ceria (CeO2) (space group Fm-3m, No. 225)
functional: PET-OMat-S+D3(BJ) (machine-learned potential)
lattice thermal conductivity (κ_xx + κ_yy + κ_zz)/3 at 300 K: 14.48 W m-1 K-1
orientation-averaged phonon thermal conductivity at 300 K for isotopically pure material: 14.50 W m-1 K-1
lab value: thermal conductivity 11.7 W/(m K) (320 K)

BaSnF4 (space group Amm2, No. 38)
functional: PET-MAD-S 1.6 (machine-learned potential)
remark: without LO-TO splitting
highest phonon wavenumber at q = 0 (without LO–TO splitting): 350 cm^-1
lab value: BaSnF4 (P4/nmm): highest zone-centre phonon 467 cm⁻¹ (powder, Raman at ambient pressure)

B4Al3Sb4As3 (space group R3m, No. 160)
functional: DFT-LDA
density of states N(E) averaged over approximately E_F ± 0.4 eV: 0.121 states/eV per atom

Lu3ScB8 (space group P6/mmm, No. 191), -1% biaxial strain in the (11-20) plane
functional: r2SCAN meta-GGA
theoretical energy band gap: 0.00 eV

ordered Sn0.5Ge1.5O3 (space group R3, No. 146), at 0.5 GPa
functional: r²SCAN+rVV10
wavenumber of the lowest-lying optical phonon at the Brillouin zone centre (negative if imaginary): 133.4 cm^-1

Ag2ZnSiSeS3 (space group P1, No. 1)
functional: DFT-LDA
volume: 20.4 Å³ per atom

NiAuAg2 (space group R3m, No. 160)
functional: HSE06 hybrid DFT
density of states N(E) averaged over approximately E_F ± 0.2 eV: 0.286 states/eV per atom
electron spin polarization in an energy window around E_F: -17.14 %
maximum local spin moment: 1.188 μB

VPt (space group P4/mmm, No. 123), +2% uniaxial strain along [001]
functional: PET-OMat-S (machine-learned potential)
remark: without LO-TO splitting
highest phonon wavenumber at q = 0 (without LO–TO splitting): 210 cm^-1

FeNi3 (space group I4/mmm, No. 139), on the lattice of FePd3
functional: OFR2
density of states N(E) averaged over approximately E_F ± 0.2 eV: 1.167 states/eV per atom
avg. Fermi velocity v_F: 2.278 10⁵ m/s
electron spin polarization in an energy window around E_F: -68.72 %
maximum local spin moment: 3.205 μB
lab value: unstrained FeNi3 (Cu3Au type, Pm-3m): ordered moment 2.99 μB (for Fe, ordered state)

Fe4Al3GaGe4 (space group I4mm, No. 107)
functional: DFT-LDA
remark: doubtful: it includes the strain energy of another functional's geometry
mixing energy relative to FeAlGe and FeGaGe in the P4/nmm structure: 0.061 meV/atom

CoPt3 (space group C2/m, No. 12), +1.2% biaxial strain in the (001) plane
functional: mBEEF
remark: doubtful: the run may have ended in a false, metastable or unconverged electronic or spin state
density of states N(E) averaged over approximately E_F ± 0.2 eV: 1.045 states/eV per atom
avg. Fermi velocity v_F: 3.651 10⁵ m/s
electron spin polarization in an energy window around E_F: -25.90 %
maximum local spin moment: 2.216 μB
lab value: unstrained CoPt3 (Cu3Au type, Pm-3m): ordered moment 1.64 μB (for Co, atomically ordered)

K2LiScI6 (space group I4/m, No. 87)
functional: r2SCAN meta-GGA
static dielectric constant: 22.3

SnSi6C (space group Pm, No. 6), -1.5% biaxial strain in the (100) plane
functional: r²SCAN+rVV10
volume: 18.0 Å³ per atom

In3Ga3Sb2As3P (space group Cm, No. 8)
functional: DFT (PBEsol)
ΔH_f: -0.16 eV per atom

BiSbS2Te (space group P2/m, No. 10)
functional: HSE06+D3(BJ)
theoretical energy band gap: 1.24 eV

SrAgGa (space group Imm2, No. 44)
functional: AM05
remark: doubtful: it includes the strain energy of another functional's geometry
ΔH_f: -0.37 eV per atom